formula, space group, system, method, remark, result, experiment
tetragonal CoNi2Al, "P4/mmm, No. 123", keeping the CoNi2Ga lattice, HSE, -, net magnetization 0.58 μB per atom, -
C10H2I2O2S2, P21/c, at 1.5 GPa, rVV10, -, theoretical band gap Eg 0.61 eV, -
monoclinic copper germanium selenide, "Cm, No. 8", keeping the Cu2GeS3 lattice, SOGGA11, -, theoretical band gap Eg 0.00 eV, "unstrained Cu2GeSe3 (tetragonal): band gap 0.79 eV (77 K, photoconductivity)"
orthorhombic RuCo2CuRh2Al6, "Pmm2, No. 25", -, GGA-PBEsol, -, density of states within about 0.4 eV of the Fermi energy 0.392 states/eV per atom, -
tetragonal Ni2AgSb, "P4/mmm, No. 123", -, r²SCAN, -, density of states within about 0.2 eV of the Fermi energy 0.613 states/eV per atom; avg. Fermi velocity vF 4.695 10⁵ m/s, -
SnNi3, I4/mmm, -, r²SCAN, -, theoretical band gap Eg 0.00 eV, "SnNi3 (P63/mmc): band gap 0 eV (a metal, no gap)"
tetragonal CGSe, "P42/m, No. 84", -, M06-SX, -, theoretical band gap Eg 3.53 eV, CuGaSe2 (I-42d): band gap 1.7 eV (experimental value quoted from Samanta)
Mg3TeSe2, Immm, -, GGA-PBEsol, -, E_f -1.09 eV atom⁻¹, -
rhombohedral ZnInSbTe, "R3m, No. 160", keeping the ZnInAsTe lattice, DFT-LDA, -, harmonic average of the effective mass of holes over crystal directions 0.122 m_0, -
trigonal RuAg4Cu5, "P3m1, No. 156", -, r²SCAN, doubtful, V/N 14.2 Å³/atom, -
tetragonal plumbous oxide, "P4/nmm, No. 129", -, HSE06@PBE, -, theoretical band gap Eg 2.51 eV, "band gap 1.9 eV (tetragonal, indirect)"
NiAu6In2, C2/m, -, SevenNet-l3i5 (machine-learned potential), -, frequency of the lowest Γ-point optical mode (negative values denote imaginary frequencies) 30.98 cm⁻¹, -
tetragonal BeHg3S4, "I-42m, No. 121", -, HSE, doubtful: it includes the strain energy of another functional's geometry, E_f -0.42 eV atom⁻¹, -
rhombohedral Ge4S2SeTe, "R3m, No. 160", -, PET-OMat-S (machine-learned potential), -, elastic stiffness c44 25.51 GPa; VRH Poisson's ratio 0.268; vL (polycrystal) 3.467 km/s; transverse acoustic velocity vT in polycrystalline form 1.951 km/s; elastic-constant Debye temperature TD 225.3 K, -
cubic cesium tetrathioarsenate, "I-43m, No. 217", -, GGA-PBEsol, -, E_f -0.88 eV atom⁻¹, -
rhombohedral ordered In0.5Ga0.5Se, "R-3m, No. 166", -, RPA@r2SCAN, -, E − E(P4/mmm ordering) -29.93 meV per atom, -
K2Li4SbAs, Pmm2, +1.5% biaxial strain in the (001) plane, PBEsol+D3(BJ), -, total energy per atom referenced to zero strain 1.743 meV per atom; average in-plane stress (tensile positive) 0.851 GPa, -
orthorhombic CoRu2, "Cmcm, No. 63", keeping the CoNi2 lattice, MACE-MPA-0 (machine-learned potential), -, bulk modulus K 668 GPa, -
tetragonal In3P2Sb, "I4/mmm, No. 139", at 1 GPa, HISS, -, theoretical band gap Eg 0.00 eV, -
VHg, Pm-3m, -, GGA-PBEsol, not the ground state, density of states within about 0.2 eV of the Fermi energy 1.508 states/eV per atom; avg. Fermi velocity vF 2.645 10⁵ m/s; spin polarization around the Fermi energy 13.81 %; largest on-site spin moment 1.731 Bohr magnetons; total energy with respect to the P21/m structure 200.3 meV per atom, -
rhombohedral bismuth cobaltate, "R3m, No. 160", -, CHGNet 0.3.0 (machine-learned potential), -, V/N 11.8 Å³/atom, -
NbV2Ge6, C222, "-2.25% biaxial strain in the (010) plane, other dimensions held", r²SCAN, -, avg. NN distance rNN 2.548 angstrom; smallest first-neighbour distance of vanadium 2.532 angstrom; longest V bond length in the first coordination shell 2.820 angstrom, -
monoclinic TiPtSe3Te, "Cm, No. 8", at 1.5 GPa, HSE, -, theoretical band gap Eg 0.00 eV, -
rhombohedral InGa5B2P8, "R3m, No. 160", uniaxially strained by +1.6% along [0001], GGA-PBEsol, doubtful: the gap is so narrow that the bands may be crossed or inverted, theoretical band gap Eg 0.03 eV, -